Relaxed structures from a DFT study of Ca on Si's site in Si2CN4 (Aea2)

They can include metastable forms and reference structures, such as a clean host or a free molecule. Learned potentials proposed many of the starting structures, and made any amorphous part.

A periodic cell (C24CaN96Si47, charge -2), relaxed in r2SCAN with forces of up to 0.20 eV/Å left:
168
Lattice="0 -13.9259 0 0 0 -14.5487 10.9346 -6.963 -7.2743" pbc="T T T"
N 10.909 -8.213 -21.715
N 10.145 -16.937 -21.024
C 10.869 -7.405 -20.75
N 10.849 -20.439 -19.953
Si 7.648 -18.094 -19.401
Si 10.361 -16.723 -19.403
Si 8.736 -9.796 -19.417
C 8.103 -7.009 -19.16
N 7.872 -5.829 -19.156
N 8.276 -8.204 -19.106
C 10.885 -13.924 -19.016
N 10.609 -15.091 -18.917
N 7.542 -10.803 -18.67
N 10.258 -10.131 -18.671
N 8.869 -17.187 -18.602
Si 8.709 -16.794 -16.956
Si 7.692 -11.146 -16.992
Si 4.93 -9.829 -16.97
Si 10.403 -9.75 -17
Si 5.984 -4.184 -16.972
N 8.266 -15.176 -16.669
C 8.185 -13.973 -16.729
N 8.097 -12.768 -16.725
N 5.316 -8.201 -16.697
N 10.738 -8.12 -16.737
C 5.454 -7.005 -16.738
N 5.592 -5.806 -16.719
N 7.494 -17.77 -16.207
N 10.238 -17.108 -16.218
N 6.176 -10.794 -16.244
N 3.426 -10.208 -16.241
N 8.896 -10.154 -16.244
N 4.767 -3.216 -16.226
Si 4.91 -16.765 -14.555
Si 10.389 -16.745 -14.551
Si 6.018 -11.117 -14.556
Si 8.744 -9.796 -14.567
Si 7.65 -18.09 -14.532
Ca 0.233 -11.923 -14.463
Si 3.229 -9.924 -14.533
Si 2.212 -4.244 -14.545
N 5.272 -15.132 -14.305
N 10.731 -15.104 -14.297
C 5.456 -13.94 -14.322
C 10.915 -13.914 -14.338
N 5.649 -12.75 -14.28
N 2.829 -8.263 -14.301
N 8.352 -8.175 -14.3
C 2.725 -7.065 -14.319
C 8.186 -6.981 -14.299
N 2.639 -5.853 -14.278
N 8.017 -5.789 -14.232
N 6.139 -17.712 -13.792
N 8.872 -17.114 -13.808
N 2.211 -10.979 -13.761
N 7.547 -10.78 -13.818
N 4.842 -10.104 -13.838
N 10.26 -10.128 -13.811
N 0.683 -3.902 -13.811
N 3.4 -3.208 -13.808
Si 4.949 -9.764 -12.157
Si 8.731 -16.745 -12.13
Si 2.237 -11.112 -12.114
Si 7.684 -11.105 -12.134
Si 10.423 -9.783 -12.13
Si 0.538 -4.173 -12.121
Si 5.982 -4.128 -12.114
Si 3.249 -2.776 -12.145
N 2.893 -15.076 -11.918
N 8.31 -15.122 -11.886
C 8.185 -13.925 -11.893
N 10.819 -8.165 -11.86
N 5.354 -8.14 -11.879
C 5.474 -6.942 -11.882
C 2.764 -13.88 -11.767
N 8.053 -12.726 -11.841
N 0.221 -5.781 -11.752
N 5.599 -5.743 -11.816
N 2.658 -12.697 -11.555
N 7.506 -17.709 -11.377
N 10.244 -17.074 -11.414
N 0.708 -10.681 -11.38
N 6.171 -10.736 -11.393
N 3.454 -10.093 -11.371
N 8.903 -10.136 -11.393
N 2.046 -3.75 -11.38
N 4.769 -3.141 -11.385
Si 7.665 -18.063 -9.695
Si 10.446 -16.852 -9.688
Si 4.926 -16.716 -9.71
Si 0.545 -11.073 -9.727
Si 6.016 -11.083 -9.718
Si 8.762 -9.791 -9.71
Si 3.289 -9.746 -9.711
Si 2.204 -4.111 -9.71
C 0 -13.89 -9.486
C 5.468 -13.898 -9.472
N 8.395 -8.159 -9.467
C 8.203 -6.97 -9.475
C 2.761 -6.923 -9.451
N 10.813 -15.203 -9.408
N 5.276 -15.088 -9.449
N 0.194 -12.704 -9.409
N 5.66 -12.71 -9.43
N 2.946 -8.112 -9.414
N 8.012 -5.778 -9.42
N 2.583 -5.73 -9.42
N 6.142 -17.682 -8.958
N 2.052 -10.689 -8.955
N 7.529 -10.737 -8.966
N 10.257 -10.206 -8.97
N 4.805 -10.119 -8.962
N 0.692 -3.744 -8.961
N 3.414 -3.14 -8.951
N 8.894 -17.144 -8.946
Si 8.714 -16.703 -7.268
Si 2.207 -11.067 -7.289
Si 7.697 -11.102 -7.291
Si 4.969 -9.77 -7.29
Si 10.449 -9.816 -7.297
Si 0.535 -4.13 -7.294
Si 5.982 -4.124 -7.281
Si 3.257 -2.79 -7.275
N 8.058 -15.118 -7.223
C 2.725 -13.897 -7.054
C 8.079 -13.919 -7.136
C 5.454 -6.947 -7.058
N 5.554 -5.746 -7.052
N 2.868 -15.095 -7.001
N 2.582 -12.702 -7.046
N 8.08 -12.715 -7.003
N 5.348 -8.147 -7.009
N 0.16 -5.758 -7.047
N 3.453 -10.121 -6.556
N 7.487 -17.721 -6.526
N 0.695 -10.717 -6.535
N 6.179 -10.744 -6.539
N 8.909 -10.138 -6.543
N 2.047 -3.776 -6.538
N 4.767 -3.155 -6.524
Si 6.021 -11.12 -4.868
Si 3.302 -9.805 -4.874
Si 2.2 -4.166 -4.868
Si 4.922 -16.754 -4.839
Si 0.546 -11.088 -4.848
C 0.013 -13.927 -4.651
N 0.138 -12.731 -4.669
C 5.448 -13.936 -4.623
N 5.613 -12.743 -4.638
N 2.919 -8.178 -4.594
C 2.748 -6.987 -4.641
N 2.577 -5.794 -4.633
N 5.276 -15.127 -4.549
N 2.114 -10.807 -4.183
N 6.13 -17.72 -4.093
N 4.815 -10.149 -4.115
N 0.688 -3.82 -4.116
N 3.409 -3.209 -4.1
Si 2.198 -11.163 -2.477
Si 0.525 -4.225 -2.442
Si 3.239 -2.878 -2.415
N 2.678 -12.795 -2.254
C 2.762 -13.993 -2.225
C 0.01 -7.048 -2.199
N 0.133 -5.843 -2.215
N 2.849 -15.197 -2.134
N 0.666 -10.955 -1.911
N 2.044 -3.885 -1.683

A periodic cell (C24CaN96Si47, charge +4), relaxed in r2SCAN:
168
Lattice="0 -13.9259 0 0 0 -14.5487 10.9346 -6.963 -7.2743" pbc="T T T"
N 10.851 -7.679 -21.364
N 10.398 -16.985 -21.236
Si 7.75 -17.994 -19.385
Si 10.57 -16.805 -19.377
Si 8.77 -9.733 -19.323
N 8.25 -5.724 -19.273
C 8.316 -6.907 -18.967
N 8.427 -8.097 -18.846
N 8.985 -17.047 -18.692
N 7.522 -10.724 -18.688
N 6.211 -17.754 -18.648
N 10.273 -10.194 -18.634
Si 8.767 -16.755 -16.971
Si 7.703 -11.151 -17.014
Si 4.96 -9.869 -17.02
Si 6.026 -4.164 -16.964
Si 10.469 -9.884 -16.94
C 8.181 -13.973 -16.778
N 8.034 -12.78 -16.815
N 8.311 -15.169 -16.691
N 10.906 -8.27 -16.67
N 5.624 -5.892 -16.706
N 10.835 -19.784 -16.563
C 10.88 -7.066 -16.637
C 5.347 -7.017 -16.438
N 7.562 -17.802 -16.257
N 6.182 -10.78 -16.257
N 10.264 -17.108 -16.209
N 8.918 -10.203 -16.246
N 3.448 -10.072 -16.203
N 5.037 -8.214 -16.165
N 4.818 -3.194 -16.211
Si 3.917 -9.068 -14.895
N 0.537 -10.401 -14.654
Si 7.728 -18.133 -14.556
Si 6.021 -11.15 -14.56
Si 8.743 -9.831 -14.573
Si 2.172 -3.964 -14.575
Si 5.007 -16.779 -14.511
Si 10.427 -16.748 -14.523
N 2.343 -5.655 -14.403
N 5.408 -15.152 -14.253
N 10.807 -15.134 -14.266
C 5.468 -13.947 -14.292
N 5.51 -12.735 -14.274
N 8.289 -8.221 -14.338
C 8.225 -7.017 -14.333
C 2.616 -6.811 -14.321
N 8.136 -5.815 -14.28
N 2.853 -8.011 -14.193
N 4.849 -10.048 -13.862
N 6.19 -17.826 -13.809
N 8.895 -17.106 -13.805
N 7.543 -10.824 -13.821
N 10.267 -10.131 -13.819
N 0.693 -3.545 -13.782
N 3.478 -3.207 -13.777
C 0.736 -13.779 -13.646
N 1.417 -12.852 -13.267
Si 8.704 -16.708 -12.151
Si 10.394 -9.683 -12.167
Si 0.53 -4.18 -12.168
Si 7.68 -11.105 -12.125
Si 4.813 -9.927 -12.137
N 0.089 -5.831 -12.141
Si 6.055 -4.327 -12.134
Si 3.311 -3.032 -12.077
N 10.65 -8.027 -11.966
C 0.103 -7.033 -12.041
C 10.861 -20.774 -11.851
N 8.258 -15.113 -11.862
C 8.189 -13.906 -11.868
Si 2.078 -11.822 -11.868
N 0.121 -8.244 -11.922
N 5.81 -5.991 -11.879
N 8.12 -12.704 -11.799
N 4.982 -8.268 -11.751
C 5.394 -7.132 -11.838
N 2.928 -15.359 -11.696
N 3.307 -10.558 -11.507
N 7.552 -17.761 -11.396
N 0.635 -11.017 -11.354
N 6.132 -10.798 -11.395
N 8.885 -10.072 -11.383
N 2.057 -3.998 -11.384
N 4.817 -3.408 -11.356
N 10.238 -16.965 -11.338
C 2.763 -14.253 -11.282
N 2.585 -13.108 -10.884
Si 3.167 -10.031 -9.804
Si 7.725 -17.959 -9.72
Si 4.953 -16.846 -9.712
Si 10.306 -16.402 -9.732
Si 6.026 -11.182 -9.709
Si 8.723 -9.657 -9.733
N 2.776 -8.387 -9.67
Si 2.224 -4.351 -9.687
Si 0.446 -11.253 -9.619
C 2.676 -7.189 -9.572
C 8.283 -6.796 -9.59
N 5.301 -15.196 -9.521
N 10.733 -14.812 -9.473
C 5.578 -14.018 -9.484
N 8.222 -7.995 -9.535
C 10.859 -13.604 -9.443
N 5.878 -12.847 -9.397
N 2.579 -5.988 -9.426
N 8.382 -5.599 -9.32
N 8.822 -16.838 -8.979
N 7.523 -10.614 -8.957
N 4.7 -10.309 -8.998
N 3.457 -3.349 -8.957
N 6.209 -17.776 -8.943
N 1.983 -10.918 -8.914
N 10.261 -9.764 -8.907
N 0.718 -3.936 -8.934
Si 8.722 -16.511 -7.308
Si 7.725 -10.894 -7.274
Si 4.841 -9.838 -7.345
Si 6.101 -4.209 -7.279
Si 3.315 -2.911 -7.295
Si 2.17 -11.213 -7.22
Si 10.48 -9.416 -7.202
N 5.103 -8.123 -7.231
C 5.558 -7.022 -7.155
Si 0.557 -4.189 -7.231
N 3.084 -15.179 -7.071
C 2.796 -14.008 -7.015
C 0.024 -6.977 -6.958
Ca 8.6 -6.526 -7.032
N 6.146 -5.937 -7.037
N 8.449 -14.914 -6.88
C 8.326 -13.702 -6.945
N 2.523 -12.835 -6.897
N 8.223 -12.501 -6.943
N 0.174 -5.785 -6.854
N 7.662 -17.683 -6.552
N 6.176 -10.618 -6.554
N 0.682 -10.77 -6.455
N 3.39 -10.203 -6.485
N 8.883 -9.759 -6.52
N 2.073 -3.793 -6.492
N 4.836 -3.341 -6.52
Si 4.993 -16.753 -4.875
Si 6.006 -11.083 -4.906
Si 0.511 -11.039 -4.761
Si 3.224 -9.731 -4.821
Si 2.212 -4.067 -4.8
N 5.469 -15.131 -4.723
C 5.529 -13.923 -4.732
N 5.6 -12.714 -4.7
N 2.933 -8.08 -4.615
C 2.719 -6.889 -4.562
N 0.106 -12.63 -4.383
N 2.526 -5.701 -4.439
N 4.805 -10.071 -4.132
N 0.71 -3.591 -4.077
N 3.48 -3.099 -4.093
N 1.997 -10.636 -3.942
Si 0.517 -3.842 -2.396
Si 3.345 -2.66 -2.432
Si 2.15 -10.993 -2.25
N 3.1 -14.908 -2.191
C 2.689 -13.777 -2.088
N 0.046 -5.45 -2.068
N 2.268 -12.643 -1.928
N 2.047 -3.52 -1.669
N 0.604 -10.335 -1.422

A periodic cell (C24CaN96Si47, charge +1, atomic moments summing to 0.7 μB), relaxed in r2SCAN:
168
Lattice="0 -13.9259 0 0 0 -14.5487 10.9346 -6.963 -7.2743" pbc="T T T"
N 10.164 -16.966 -20.94
Ca 10.798 -19.187 -20.569
Si 7.737 -17.852 -19.402
Si 10.36 -16.459 -19.359
Si 8.716 -9.584 -19.427
N 8.47 -5.525 -19.37
C 8.323 -6.74 -19.262
N 8.284 -7.936 -19.155
C 10.882 -13.658 -19.137
N 10.796 -14.86 -19.029
N 7.537 -10.606 -18.674
N 6.189 -17.724 -18.648
N 8.855 -16.847 -18.556
N 10.236 -9.853 -18.649
Si 7.686 -11.027 -17
Si 4.877 -9.847 -16.982
Si 6.059 -4.218 -16.983
Si 8.704 -16.621 -16.863
Si 10.384 -9.646 -16.934
N 8.114 -12.652 -16.828
C 5.486 -7.043 -16.78
N 5.831 -5.886 -16.808
C 10.896 -20.775 -16.707
C 8.209 -13.841 -16.663
N 5.153 -8.201 -16.705
N 10.758 -8.038 -16.544
N 8.308 -15.027 -16.445
N 7.529 -17.699 -16.19
N 10.241 -17.007 -16.164
N 6.146 -10.76 -16.245
N 3.351 -10.269 -16.234
N 8.866 -10.049 -16.212
N 4.773 -3.357 -16.225
Si 4.953 -16.818 -14.579
Si 5.971 -11.15 -14.576
Si 3.197 -9.805 -14.581
Si 7.69 -18.087 -14.516
Si 10.425 -16.751 -14.47
Si 8.717 -9.796 -14.51
Si 2.16 -4.167 -14.501
N 5.316 -15.174 -14.417
C 5.458 -13.977 -14.396
N 2.84 -8.161 -14.361
N 5.59 -12.779 -14.324
N 8.066 -5.792 -14.286
C 2.59 -6.984 -14.244
C 8.216 -6.987 -14.248
N 10.84 -15.153 -14.114
N 8.368 -8.181 -14.149
N 2.338 -5.809 -14.072
N 6.166 -17.741 -13.778
N 2.01 -10.752 -13.773
N 7.481 -10.791 -13.815
N 4.727 -10.187 -13.823
N 10.235 -10.224 -13.803
N 0.701 -3.505 -13.811
N 3.439 -3.222 -13.811
N 8.899 -17.123 -13.749
Si 3.301 -2.754 -12.158
Si 8.77 -16.807 -12.061
Si 7.637 -11.188 -12.144
Si 2.165 -10.976 -12.084
Si 10.442 -9.95 -12.118
Si 4.935 -9.796 -12.146
Si 5.995 -4.151 -12.099
Si 0.488 -3.885 -12.14
N 3.025 -14.984 -12.018
C 2.638 -13.848 -12.018
N 2.168 -12.715 -12.012
N 7.934 -12.832 -11.909
N 5.287 -8.161 -11.942
C 5.439 -6.964 -11.911
N 0.03 -5.494 -11.913
C 8.22 -14.002 -11.845
N 10.905 -8.356 -11.784
N 5.582 -5.769 -11.827
N 8.502 -15.169 -11.723
N 10.267 -17.29 -11.35
N 6.145 -10.755 -11.375
N 0.632 -10.574 -11.371
N 8.9 -10.268 -11.413
N 2.015 -3.595 -11.388
N 4.783 -3.145 -11.371
N 7.509 -17.743 -11.339
N 3.443 -10.152 -11.332
Si 8.77 -9.84 -9.768
Si 7.651 -18.114 -9.662
Si 10.467 -17.059 -9.653
Si 4.936 -16.716 -9.685
Si 5.995 -11.072 -9.68
Si 0.5 -10.981 -9.689
Si 3.278 -9.72 -9.672
Si 2.18 -4.063 -9.738
N 0.095 -12.622 -9.578
N 8.514 -8.178 -9.575
N 2.507 -5.714 -9.588
N 2.912 -8.089 -9.465
C 8.202 -7.013 -9.526
C 2.712 -6.901 -9.546
N 5.282 -15.08 -9.443
C 5.458 -13.887 -9.437
N 5.625 -12.693 -9.375
N 7.912 -5.847 -9.417
N 2.033 -10.682 -8.953
N 7.516 -10.688 -8.959
N 10.269 -10.284 -8.998
N 0.667 -3.708 -8.981
N 6.15 -17.682 -8.925
N 8.937 -17.227 -8.909
N 4.791 -10.08 -8.935
N 3.417 -3.16 -8.944
N 10.868 -7.835 -7.566
Si 10.447 -9.588 -7.427
Si 8.782 -16.607 -7.29
N 8.413 -14.937 -7.346
Si 2.215 -11.123 -7.295
Si 7.74 -10.969 -7.277
Si 4.942 -9.729 -7.255
Si 0.52 -4.173 -7.326
Si 3.238 -2.834 -7.26
C 8.316 -13.749 -7.163
N 0.169 -5.815 -7.169
Si 6.02 -4.075 -7.237
C 2.721 -13.952 -7.071
N 2.616 -12.753 -7.129
N 2.825 -15.149 -6.963
N 8.234 -12.555 -6.951
N 5.239 -8.082 -6.979
C 0.033 -7.003 -7.031
C 5.514 -6.905 -6.98
N 5.807 -5.733 -6.919
N 8.925 -9.856 -6.585
N 7.49 -17.472 -6.505
N 0.7 -10.82 -6.516
N 6.206 -10.666 -6.53
N 3.436 -10.175 -6.522
N 2.029 -3.841 -6.544
N 4.75 -3.177 -6.499
Si 0.546 -11.277 -4.858
Si 6.048 -11.106 -4.875
Si 2.21 -4.289 -4.889
Si 4.915 -16.767 -4.818
Si 3.242 -9.895 -4.837
N 0.186 -12.922 -4.7
N 5.807 -12.776 -4.669
N 2.662 -5.904 -4.714
C 5.51 -13.947 -4.615
C 2.731 -7.105 -4.634
C 0.071 -0.195 -4.636
N 5.219 -15.119 -4.51
N 2.809 -8.3 -4.499
N 2.072 -10.939 -4.103
N 4.767 -10.234 -4.103
N 0.682 -4.037 -4.107
N 3.411 -3.318 -4.097
Si 2.297 -11.414 -2.46
Si 0.515 -4.42 -2.425
Si 3.243 -3.045 -2.415
C 2.877 -14.164 -2.2
N 2.935 -12.955 -2.242
N 0.175 -6.096 -2.174
N 2.82 -15.359 -2.082
N 0.179 -8.533 -2.058
C 0.168 -7.314 -2.142
N 0.623 -11.465 -1.895
N 2.035 -4.028 -1.667
N 0.087 -12.519 -1.143
C 0.087 -13.744 -0.923

A periodic cell (C24CaN96Si47, charge +3, atomic moments summing to 0.7 μB), relaxed in r2SCAN with forces of up to 0.12 eV/Å left:
168
Lattice="0 -13.9259 0 0 0 -14.5487 10.9346 -6.963 -7.2743" pbc="T T T"
N 10.299 -17.043 -21.179
N 8.394 -5.719 -19.573
Si 7.747 -18.033 -19.446
Si 10.524 -16.797 -19.392
Si 8.764 -9.698 -19.347
C 8.396 -6.895 -19.217
N 8.459 -8.053 -18.904
N 6.204 -17.816 -18.671
N 8.95 -17.076 -18.686
N 7.518 -10.695 -18.693
N 10.264 -10.176 -18.64
Si 8.732 -16.769 -16.982
Si 7.703 -11.15 -17.032
Si 4.945 -9.904 -17.026
Si 6.02 -4.201 -16.979
Si 10.454 -9.866 -16.949
C 8.164 -13.981 -16.803
N 8.049 -12.783 -16.848
N 8.263 -15.179 -16.707
N 10.878 -8.25 -16.669
N 5.619 -5.925 -16.704
N 10.843 -19.763 -16.556
C 10.866 -7.045 -16.636
C 5.339 -7.051 -16.447
N 6.177 -10.807 -16.264
N 7.543 -17.822 -16.249
N 10.232 -17.101 -16.21
N 8.908 -10.204 -16.249
N 3.433 -10.114 -16.211
N 5.025 -8.247 -16.178
N 4.813 -3.229 -16.219
Si 3.896 -9.103 -14.91
Si 6.017 -11.169 -14.566
N 0.596 -10.4 -14.618
Si 8.733 -9.84 -14.577
Si 2.162 -3.978 -14.583
Si 7.715 -18.144 -14.547
Si 5 -16.802 -14.521
Si 10.397 -16.738 -14.528
N 2.352 -5.667 -14.416
N 5.409 -15.174 -14.278
N 10.743 -15.115 -14.282
C 5.472 -13.97 -14.304
N 5.518 -12.758 -14.276
N 8.266 -8.232 -14.341
C 8.21 -7.028 -14.329
C 2.624 -6.823 -14.332
N 8.13 -5.826 -14.266
C 10.933 -13.927 -14.246
N 2.866 -8.02 -14.199
N 0.06 -0.768 -14.114
N 4.838 -10.071 -13.871
N 6.178 -17.839 -13.798
N 8.878 -17.117 -13.795
N 7.537 -10.839 -13.824
N 10.26 -10.13 -13.83
N 0.686 -3.566 -13.791
N 3.467 -3.209 -13.787
C 0.855 -13.861 -13.614
N 1.435 -12.846 -13.257
Si 10.389 -9.682 -12.178
Si 0.515 -4.176 -12.169
Si 8.693 -16.719 -12.134
Si 7.678 -11.114 -12.124
Si 4.811 -9.929 -12.148
N 0.087 -5.827 -12.123
Si 6.049 -4.321 -12.116
Si 3.301 -3.014 -12.089
N 10.663 -8.026 -11.996
C 0.078 -7.029 -12.011
C 10.84 -20.767 -11.879
N 8.201 -15.128 -11.874
C 8.161 -13.92 -11.87
Si 2.073 -11.794 -11.853
N 0.073 -8.237 -11.873
N 5.773 -5.979 -11.856
N 8.113 -12.716 -11.798
N 4.979 -8.268 -11.778
C 5.378 -7.126 -11.839
N 2.922 -15.328 -11.734
N 3.304 -10.543 -11.5
N 7.553 -17.784 -11.372
N 0.621 -10.999 -11.355
N 6.129 -10.794 -11.403
N 8.884 -10.081 -11.395
N 2.05 -3.975 -11.391
N 4.81 -3.376 -11.368
N 10.231 -16.951 -11.341
C 2.761 -14.233 -11.287
N 2.579 -13.094 -10.876
Si 3.167 -10 -9.8
Si 7.72 -17.967 -9.683
Si 4.941 -16.817 -9.72
Si 10.333 -16.425 -9.713
Si 6.02 -11.151 -9.707
Si 8.712 -9.624 -9.75
N 2.774 -8.356 -9.69
Si 2.22 -4.323 -9.694
Si 0.432 -11.227 -9.621
N 8.224 -7.969 -9.649
C 2.676 -7.159 -9.586
N 5.269 -15.16 -9.539
N 10.691 -14.802 -9.483
C 5.561 -13.986 -9.49
C 10.828 -13.599 -9.451
C 8.26 -6.792 -9.481
N 5.871 -12.818 -9.396
N 2.576 -5.959 -9.441
N 8.363 -5.591 -9.193
N 6.191 -17.737 -8.954
N 8.835 -16.846 -8.956
N 7.514 -10.58 -8.968
N 4.695 -10.276 -8.999
N 3.441 -3.312 -8.963
N 1.971 -10.881 -8.92
N 10.256 -9.745 -8.926
N 0.71 -3.915 -8.943
Ca 9.827 -19.373 -7.252
Si 8.708 -16.466 -7.29
Si 7.725 -10.861 -7.286
Si 4.855 -9.777 -7.344
Si 6.057 -4.155 -7.284
Si 3.293 -2.866 -7.3
Si 2.164 -11.168 -7.226
Si 10.471 -9.434 -7.215
N 5.145 -8.105 -7.228
Si 0.556 -4.178 -7.242
N 2.987 -15.144 -7.106
C 5.5 -6.958 -7.13
C 2.748 -13.964 -7.029
C 8.318 -13.659 -6.97
N 8.226 -12.46 -6.967
N 5.889 -5.816 -6.986
N 8.43 -14.869 -6.905
N 2.516 -12.786 -6.891
N 0.183 -5.777 -6.868
N 7.594 -17.59 -6.567
N 6.171 -10.617 -6.569
N 0.67 -10.737 -6.464
N 3.387 -10.164 -6.498
N 8.904 -9.789 -6.526
N 2.068 -3.779 -6.5
N 4.816 -3.232 -6.531
Si 4.999 -16.751 -4.87
Si 6.014 -11.08 -4.924
Si 0.496 -11.026 -4.773
Si 3.221 -9.735 -4.825
Si 2.209 -4.067 -4.809
C 5.559 -13.93 -4.694
N 5.642 -12.722 -4.705
N 5.488 -15.139 -4.635
N 2.935 -8.084 -4.578
C 2.719 -6.893 -4.557
N 2.517 -5.705 -4.456
N 0.06 -12.619 -4.414
N 4.795 -10.1 -4.137
N 0.706 -3.585 -4.087
N 3.478 -3.104 -4.096
N 1.993 -10.656 -3.967
Si 0.502 -3.843 -2.405
Si 3.341 -2.678 -2.434
Si 2.099 -11.005 -2.262
N 3.117 -14.924 -2.186
C 2.682 -13.798 -2.098
N 0.021 -5.442 -2.078
N 2.229 -12.675 -1.949
N 2.036 -3.529 -1.675
N 0.577 -10.409 -1.486

A periodic cell (C12CaN48Si23, charge +4), relaxed in HSE06 with forces of up to 0.13 eV/Å left:
84
Lattice="10.9346 0 0 5.4673 -6.963 -7.2743 5.4673 6.963 -7.2743" pbc="T T T"
C 16.526 -0.027 -14.314
C 11.629 0.116 -13.711
N 12.274 1.047 -13.293
N 19.113 1.279 -11.951
Si 13.019 2.132 -11.934
N 13.788 -1.4 -11.778
C 19.194 0.088 -11.717
N 19.345 -1.098 -11.649
C 13.697 -0.287 -11.38
N 11.584 2.935 -11.382
N 13.586 0.861 -10.98
Si 14.151 4.043 -9.871
Si 13.191 -4.244 -9.783
Si 10.472 -2.953 -9.769
Si 15.786 -2.633 -9.781
Si 8.806 4.294 -9.773
Si 11.451 2.752 -9.658
Si 16.925 3.003 -9.741
Si 7.649 -4.078 -9.555
N 16.123 -1.007 -9.608
C 16.35 0.182 -9.558
N 16.58 1.352 -9.477
N 11.062 1.04 -9.31
C 10.839 -0.099 -9.124
N 11.677 -3.908 -9.016
N 8.952 -3.155 -8.977
N 14.313 -3.129 -9.042
N 12.977 3.164 -8.96
N 7.521 3.386 -9.034
N 10.262 3.765 -8.968
N 15.683 4.005 -8.997
N 10.567 -1.316 -8.908
N 17.043 -3.427 -8.715
Si 9.418 -2.135 -7.684
N 6.034 -3.453 -7.418
Si 14.212 -2.673 -7.398
Si 7.639 2.955 -7.375
Si 11.575 -4.181 -7.314
Si 13.23 2.929 -7.265
Si 10.442 4.115 -7.279
Si 15.916 4.461 -7.283
N 7.828 1.267 -7.178
N 13.896 -1.075 -7.05
C 8.117 0.122 -7.1
N 10.731 5.796 -7.058
Ca 14.143 -6.335 -7.028
N 11.521 -5.856 -6.966
N 8.375 -1.07 -6.981
C 13.813 0.135 -7.026
N 13.729 1.327 -6.955
N 5.36 6.214 -6.901
N 15.892 -3.097 -6.748
N 13.155 -3.807 -6.598
N 10.361 -3.14 -6.646
N 6.16 3.388 -6.589
N 8.936 3.735 -6.554
N 11.694 3.201 -6.507
N 14.352 4.081 -6.529
Si 5.989 2.788 -4.975
Si 13.187 -4.013 -4.855
Si 5.106 -2.85 -4.898
Si 10.294 -2.881 -4.941
Si 8.757 3.97 -4.874
C 5.562 -0.048 -4.806
N 5.528 1.154 -4.843
Si 11.522 2.734 -4.839
Si 14.191 4.211 -4.785
N 5.608 -1.255 -4.734
C 10.83 -0.068 -4.669
N 11.201 1.079 -4.669
N 10.434 -1.208 -4.642
N 8.807 -3.52 -4.261
N 11.646 -3.678 -4.173
N 3.524 -3.062 -4.196
N 7.527 2.978 -4.186
N 4.836 3.822 -4.154
N 10.271 3.675 -4.086
N 12.973 3.227 -3.995
N 8.18 -1.248 -2.573
C 8.188 -0.072 -2.428
N 3.088 -1.007 -2.263
C 2.677 0.113 -2.148
N 8.23 1.117 -2.084
N 2.259 1.238 -1.976

A periodic cell (C12CaN48Si23, charge +3, net moment 1 μB), relaxed in HSE06 with forces of up to 0.13 eV/Å left:
84
Lattice="10.9346 0 0 5.4673 -6.963 -7.2743 5.4673 6.963 -7.2743" pbc="T T T"
C 16.434 0.016 -14.293
C 11.721 0.027 -13.683
N 12.278 1.025 -13.274
N 19.225 1.244 -12.22
C 19.256 0.061 -11.921
Si 13.021 2.148 -11.913
N 13.735 -1.406 -11.737
N 19.362 -1.104 -11.668
C 13.689 -0.284 -11.353
N 11.57 2.93 -11.377
N 13.604 0.871 -10.972
Si 14.141 4.057 -9.855
Si 13.176 -4.252 -9.75
Si 10.438 -2.961 -9.773
Si 15.816 -2.678 -9.75
Si 8.786 4.27 -9.782
Si 11.435 2.755 -9.655
Si 16.919 2.967 -9.741
Si 7.603 -4.078 -9.558
N 16.073 -1.021 -9.604
C 16.335 0.156 -9.544
N 16.591 1.324 -9.451
N 11.053 1.038 -9.312
C 10.814 -0.1 -9.135
N 11.649 -3.906 -9.019
N 8.923 -3.161 -8.977
N 14.319 -3.157 -9.013
N 12.961 3.17 -8.957
N 7.503 3.381 -9.024
N 10.242 3.756 -8.961
N 15.679 3.98 -8.995
N 10.529 -1.313 -8.925
N 17.02 -3.52 -8.766
Si 9.373 -2.128 -7.688
N 6.093 -3.471 -7.373
Si 14.197 -2.665 -7.371
Si 7.642 2.97 -7.363
Si 11.513 -4.165 -7.312
Si 13.212 2.935 -7.262
Si 10.438 4.152 -7.274
Si 15.908 4.421 -7.281
Ca 15.115 -5.567 -7.242
N 7.862 1.292 -7.161
N 13.872 -1.058 -7.081
C 8.118 0.14 -7.089
N 10.786 5.799 -7.075
N 8.351 -1.054 -6.97
C 13.792 0.147 -7.039
N 13.709 1.337 -6.953
N 11.166 -5.76 -6.908
N 5.477 6.148 -6.927
N 15.785 -3.222 -6.691
N 13.076 -3.76 -6.62
N 10.333 -3.083 -6.637
N 6.155 3.361 -6.575
N 11.672 3.195 -6.511
N 8.923 3.772 -6.539
N 14.36 4.043 -6.528
Si 5.986 2.758 -4.96
Si 13.171 -4.075 -4.907
Si 5.056 -2.888 -4.924
Si 10.295 -2.887 -4.929
Si 8.747 3.972 -4.851
C 5.541 -0.082 -4.793
N 5.529 1.123 -4.825
Si 11.512 2.739 -4.841
Si 14.183 4.208 -4.796
N 5.561 -1.288 -4.724
N 11.172 1.081 -4.666
N 10.469 -1.224 -4.573
C 10.831 -0.074 -4.637
N 11.637 -3.741 -4.181
N 8.798 -3.508 -4.245
N 3.488 -3.12 -4.19
N 7.526 2.955 -4.166
N 4.828 3.8 -4.16
N 10.261 3.675 -4.082
N 12.969 3.217 -4.01
N 8.191 -1.232 -2.53
N 3.084 -1.027 -2.301
C 8.192 -0.069 -2.315
C 2.691 0.1 -2.174
N 8.252 1.127 -1.989
N 2.285 1.225 -1.995
